BiNbTe4 [P21/m, monoclinic], at 3 GPa by revTPSS -> density of states within about 0.4 eV of the Fermi energy 0.590 states/eV per atom
LiSb3O8 [P21/c, monoclinic], at 3 GPa by HSE06@PBE -> calculated lowest direct bandgap 3.011 eV
rhombohedral Al4C3, +3.6% biaxial strain in the (11-20) plane, other dimensions held by WC -> directional harmonic mean hole mass ⟨1/mh*⟩⁻¹ 0.614 mₑ
In3GaAl2P6 [P3m1, trigonal] by PET-OMat-S+D3(BJ) (machine-learned potential) -> elastic constant C44 32.41 GPa, isotropic Poisson ratio (VRH) 0.283, empirical-model Hv 5.639 GPa, aggregate compressional wave velocity VP 5.574 km s⁻¹, transverse sound velocity vt of the polycrystalline aggregate 3.067 km s⁻¹, θD from elastic constants 358.9 K
GeC3O8 [C2], +4.5% biaxial strain in the (001) plane, other dimensions held by HSE06@PBE -> calculated energy band gap 6.3 eV
SnSi5C6 [P3m1], at 1.5 GPa by GFN1-xTB (tight binding) -> softest optical mode frequency at q = 0 (negative if unstable) 79.93 cm⁻¹
AuSbSn2 [P-3m1, trigonal] by DFT-PBE (remark: without LO-TO splitting) -> maximum zone-center phonon frequency (no LO-TO splitting) 115 cm⁻¹
Co5Pt2Cu [P3m1, trigonal] by DFT-PBEsol -> mean atomic volume 12 Å^3/atom
Sr5Co2MnO10 [Cm] by PBE+U -> maximum local spin moment 3.590 μ_B
CuAu-type LiBi by DFT-r2SCAN -> average band velocity magnitude at EF 13.84 10⁵ m/s
ZrTiO4 [R-3m, rhombohedral] by GW (G0W0 from PBE) -> calculated energy band gap 2.9 eV; vs observed: ZrTiO4 (alloy, Pbcn): band gap 3.65 eV (diffuse reflectance at room temperature)
Bi3SbTe6, atomically thin sheet by PBE0@PBE -> calculated lowest direct bandgap 2.156 eV
CdMg3S4 [P3m1] by WC -> heat of formation -1.2 eV per atom
Ge2BiSb3Te8 [Cm], at 1.5 GPa by DFT-PBE -> maximum first-shell bond length around bismuth 3.283 angstrom, volume strain εV -3.835 %
Ti2Te3 [P-31c, trigonal], -1.6% uniaxial strain along [0001] by DFT-r2SCAN -> density of states within about 0.4 eV of the Fermi energy 0.725 states/eV per atom, E_strained − E_unstrained 1.616 meV/atom, uniaxial stress (+ tensile, − compressive) -1.190 GPa
GaAl [Aem2, orthorhombic] by MACE-MPA-0 (machine-learned potential) -> mean atomic volume 20 Å^3/atom
MgBe2P2 [P-3m1], on the lattice of MgBe2As2 by DFT-PBEsol -> calculated lowest direct bandgap 2.584 eV
beta-NaS, at 4 GPa by GW (G0W0 from PBE) -> calculated energy band gap 3.0 eV
WSeTe [P-6m2] by optB88-vdW -> mean atomic volume 24 Å^3/atom
fcc Pt, at 8 GPa by MEAM (force field) -> mean atomic volume 15 Å^3/atom; vs observed: Pt (Fm-3m) at ambient pressure: volume 15.09 Å³/atom (diffraction)
Mg2ZnAs2 [I4/mmm] by DFT-PBEsol -> heat of formation -0.2 eV per atom
SnWO5 [Pmm2, orthorhombic], at 8 GPa by DFT (LDA) -> mean atomic volume 13 Å^3/atom
MnV2O6 [C2/c, monoclinic] by DFT-r2SCAN -> maximum local spin moment 4.440 μ_B
fcc Ru by BLYP -> density of states within about 0.2 eV of the Fermi energy 1.204 states/eV per atom, average band velocity magnitude at EF 6.392 10⁵ m/s, Hill-averaged shear modulus GH 164.4 GPa, VRH Young's modulus 408.9 GPa, elastic constant C11 416.3 GPa, elastic constant C12 190.1 GPa; vs observed: Ru (P63/mmc): shear modulus 172 GPa, Young's modulus 411.88 GPa